| formula | space group | system | observed | theory | volume [Å³/atom] |
|---|---|---|---|---|---|
| LaThN2 | R-3m | - | - | r²SCAN | 17.9 |
| Ca<sub>2</sub>Sn<sub>3</sub>O<sub>8</sub> | C2/m | non-spin-polarized | - | r²SCAN+rVV10 | 13.7 |
| ZrCl<sub>2</sub> | P6<sub>3</sub>/mmc | - | ZrCl2 (R3m): volume 21.33 Å³/atom (diffraction) | HSE06+D3 | 20.4 |
| HfSnS<sub>3</sub> | Pnma | - | volume 23.42 Å³/atom (diffraction) | HSE06+D3 | 22.4 |
| Ti6Ge5 | Ibam | - | volume 16.00 Å³/atom (diffraction) | r²SCAN | 15.9 |
| Sr<sub>3</sub>Ga<sub>2</sub>O<sub>6</sub> | R-3 | - | - | r²SCANh | 16.1 |
| Sc4Zn | C2/m | - | - | r²SCAN | 22.6 |
| LuAG (Lu<sub>3</sub>Al<sub>5</sub>O<sub>12</sub>) | - | - | - | r²SCAN0 | 10.4 |
| KSn3As3 | Pnma | - | - | r²SCAN+rVV10 | 29.0 |
| CaCu<sub>2</sub>Ga<sub>2</sub> | I4/mmm | - | - | r²SCAN | 17.6 |
| TaMo7 | Immm | - | - | r²SCAN | 15.9 |
| Ag2IrF6 | C2/m | - | - | r²SCAN | 14.8 |
| Sc<sub>2</sub>Zr<sub>3</sub>N<sub>4</sub> | P-3m1 | - | - | GGA-PBEsol | 12.8 |
| Ba<sub>5</sub>In<sub>6</sub>O<sub>14</sub> | Cmc2<sub>1</sub> | - | - | r²SCAN | 19.2 |
| La4As3Se | Cmmm | - | - | r²SCAN | 29.4 |
| CsTlPb | Cm | - | - | r²SCAN | 44.8 |
| Pd<sub>5</sub>Al<sub>2</sub> | Cccm | - | - | r²SCAN | 14.7 |
| Nb<sub>3</sub>Mo<sub>3</sub>Al<sub>2</sub> | R32 | - | - | revTPSS | 16.0 |
| TiOSe | P2<sub>1</sub>3 | - | - | r²SCAN | 14.3 |
| Ac<sub>3</sub>Cu<sub>2</sub>Si<sub>4</sub> | C2/m | - | - | r²SCAN | 23.4 |
| full-Heusler Co<sub>2</sub>MnAl | - | - | - | r²SCAN | 11.3 |
| Cu<sub>3</sub>InTe<sub>4</sub> | P-4m2 | - | - | r²SCAN | 27.5 |
| La<sub>3</sub>HgO<sub>2</sub> | C2/m | - | - | r²SCAN | 26.8 |
| Cd<sub>5</sub>SeS<sub>4</sub> | R3m | - | - | r²SCAN | 26.1 |